DFT (r2SCAN) predicts that layered LiMoO₂ (#166) has a V/N of 8.9 Å^3/atom.

DFT (LDA) predicts that Ba₃SrGe₂Se₈ (#6) has a V/N of 28.4 Å^3/atom.

hybrid DFT (HSE06) predicts that EuFCl (#129) has a V/N of 20.0 Å^3/atom.

DFT-PBEsol gives TiAlSi (#63) a V/N of 14.7 Å^3/atom.

optB88-vdW predicts that ordered SnS₀.₂Te₀.₈ (#12) has a V/N of 32.4 Å^3/atom.

MACE-MPA-0 (machine-learned potential) predicts that Ba2TiNbO6 (Fm-3m) has a V/N of 13.8 Å^3/atom.

DFT-PBEsol predicts that Ta₂Ru₃ (#139) has a V/N of 15.4 Å^3/atom.

DFT-PBEsol predicts that ruthenium (#63) has a V/N of 13.3 Å^3/atom. In experiments on Ru (P63/mmc), the volume is 13.55 Å³/atom (diffraction).

PET-MAD-S 1.6 (machine-learned potential) gives Ba2YAg5S6 (C2/m) (-0.5% biaxial strain in the (010) plane) a V/N of 23.2 Å^3/atom.

PET-MAD-S 1.6 (machine-learned potential) gives rock-salt titanium carbide (+1% uniaxial strain along [111]) a V/N of 10.3 Å^3/atom. When unstrained TiC (Fm-3m) is measured, the volume is 10.13 Å³/atom (diffraction).

DFT-PBEsol predicts that YPt4In (F-43m) has a V/N of 17.9 Å^3/atom.

hybrid DFT (HSE06) gives FrRbAg₂Te₂ (#164) a V/N of 37.3 Å^3/atom.

MS1 gives AlBiO₃ (#12) (-1% biaxial strain in the (001) plane) a V/N of 12.2 Å^3/atom.

DFT (LDA) predicts that LaTeF (P-6m2) has a V/N of 22.8 Å^3/atom.

hybrid DFT (HSE06) predicts that aluminum tantalate (#65) has a V/N of 10.3 Å^3/atom. Experimentally, AlTaO4 (C2/m) has a volume of 11.73 Å³/atom (diffraction).

optB88-vdW gives ZnInAlTe₄ (#82) a V/N of 32.9 Å^3/atom.

BLYP predicts that Ca₂MnO₃ (#71) has a V/N of 13.5 Å^3/atom.

DFT-PBEsol gives WVC2 (P-6) a V/N of 10.4 Å^3/atom.

DFT (r2SCAN) predicts that Cd3Sn2S3Se2 (R3m) (at 2 GPa) has a V/N of 22.4 Å^3/atom.

DFT-PBEsol predicts that Cd2TeS (P-4m2) has a V/N of 29.2 Å^3/atom.

DFT-PBEsol gives quartz-type aluminum arsenate a V/N of 13.9 Å^3/atom. In experiments on it, the volume is 13.66 Å³/atom (diffraction).

MACE-MPA-0 (machine-learned potential) gives half-Heusler MnCoTe a V/N of 17.0 Å^3/atom.

DFT (r2SCAN) gives Zr₂ZnAl (#65) a V/N of 18.8 Å^3/atom.

hybrid DFT (HSE06) gives Co₂HfSi₂ (#139) a V/N of 13.0 Å^3/atom.